| compound | symmetry | system | method | remark | result | expt. |
|---|---|---|---|---|---|---|
| PtRuScSn | I-4m2, tetragonal | - | optB88-vdW | - | density of states within about 0.2 eV of the Fermi level 0.270 states/eV per atom; mean Fermi velocity 7.197 10⁵ m/s | - |
| K2Se4SnTh | P2/m, monoclinic | neutral thorium-site vacancy, cell size N_atoms = 32 | r2SCANh | - | computed widest gap near the Fermi level 1.443 eV; computed gap between filled and empty levels 1.268 eV | - |
| C4HfZr3 | R-3m, rhombohedral | phosphorus dopant on a carbon site (next to 6 Zr), on 1 of 16 sublattice sites | mBEEF | - | substitution energy 0.23 eV | - |
| Ag2AlF5 | - | (010)-oriented slab, thickness ≈ 14 Å, indices referred to the ordered cell, Cl substituted for the outermost F | PBEsol | - | computed band gap 1.25 eV | - |
| sillimanite (Al2O5Si) | Pnma, orthorhombic | lithium dopant on an aluminum site (4-fold site), on 1 of 8 sublattice sites | r2SCAN+D4 | - | computed widest gap near the Fermi level 5.051 eV; computed gap between filled and empty levels 0.360 eV | undoped Al2O5Si (Pnma): band gap = 9.1 eV (single crystal, XPS valence edge plus core-level electron energy loss onset) |
| Cu5GaAl2 | I4/mmm | (100) surface, 10.5 Å film | r2SCAN+SOC | doubtful: it includes the strain energy of another functional's geometry | surface energy 1.19 J/m2 | - |
| AsCrMn | P4/nmm, tetragonal | iron dopant on a manganese site, on 1 of 8 sublattice sites | PBEsol | - | density of states within about 0.4 eV of the Fermi level 0.942 states/eV per atom; spin polarisation near the Fermi level -2.54 %; net spin moment of the cell 0.120 μB; largest spin moment on one atom 2.685 μB | - |
| CGeSi8 | Cm, monoclinic | - | HISS | - | computed widest gap near the Fermi level 0.631 eV; computed gap between filled and empty levels 0.631 eV | - |
| As5In6N | Cm, monoclinic | tin dopant on an arsenic site (site 2 of 3), on 1 of 15 sublattice sites | B3LYP | doubtful | net spin moment of the cell 0.500 μB; largest spin moment on one atom 0.130 μB | - |
| BaNbO6SrTa | F-43m, cubic | - | r2SCAN | - | refractive index at 193 nm 2.514 | - |
| Cu4PtRh | P4/mmm, tetragonal | (110) slab, 7.7 Å thick | WC | doubtful: it includes the strain energy of another functional's geometry | surface energy 2.06 J/m2 | - |
| Bi2Sb2Se3Te3 | - | neutral antimony-on-tellurium antisite defect (3-fold site) in a sheet, cell size N_atoms = 20 | LAK | doubtful | ionization potential 5.18 eV | - |
| Ag3AuBa2Sn4 | C222, orthorhombic | potassium dopant on a barium site, on 1 of 6 sublattice sites | r2SCAN+D3(BJ)-ATM | doubtful: it includes the strain energy of another functional's geometry | substitution energy 1.75 eV | - |
| BaCaLi2P2 | P-3m1, trigonal | (11-20) slab, 6.6 Å thick | HSE06 | - | computed smallest direct gap 1.459 eV | - |
| Bi2O2S | C2/c, monoclinic | lead dopant on a bismuth site, on 1 of 16 sublattice sites | BLYP | doubtful: the moment doesn't fit the electron count, so bands are partly filled on this k-mesh | computed widest gap near the Fermi level 1.229 eV; computed gap between filled and empty levels 0.000 eV | - |
| CoGeU | Pnma, orthorhombic | (010) slab, 4.3 Å thick | PBEsol+SOC | - | magnetic moment 0.20 μB/atom | - |
| Au3InMg2Y3 | Cm, monoclinic | gallium dopant on a gold site (next to 2 In, 4 Mg and 3 Y), on 1 of 9 sublattice sites | r2SCAN | - | density of states within about 0.4 eV of the Fermi level 0.557 states/eV per atom | - |
| Ni4Pt3 | R-3m, rhombohedral | (11-20) slab, 4.0 Å thick | r2SCAN | - | work function 4.63 eV | - |
| Ba2Au6Ge3 | P-62m | - | PET-OMAD-S (machine-learned potential) | - | elastic constant C44 0.68 GPa; Poisson's ratio (Hill average) 0.439 | - |
| MgNiF5 | C2/c | neutral O interstitial, 28-atom cell | PBEsol | not the ground state | density of states within about 0.4 eV of the Fermi level 0.250 states/eV per atom; spin polarisation near the Fermi level 55.65 %; net spin moment of the cell 4 μB; largest spin moment on one atom 0.873 μB | - |
| S2Se2TaW | - | bromine dopant on a selenium site (next to 1 Ta and 2 W) in a sheet, on 1 of 12 sublattice sites | r2SCAN | - | density of states within about 0.4 eV of the Fermi level 0.376 states/eV per atom | - |
| TiSn2PtS8 | P-3m1 | Bi substituting for Sn, 1 in 6 | LDA | doubtful: it includes the strain energy of another functional's geometry | substitution energy 1.42 eV | - |
| MnNiPd6 | P4/mmm, tetragonal | lithium dopant on a palladium site (next to 2 Mn, 2 Ni and 8 Pd), on 1 of 24 sublattice sites | PET-OMat-S (machine-learned potential) | - | substitution energy -0.61 eV | - |
| Hg2S4SeZn3 | Cm, monoclinic | phosphorus dopant on a sulfur site (site 3 of 4), on 1 of 20 sublattice sites | PBEsol | - | substitution energy 1.76 eV | - |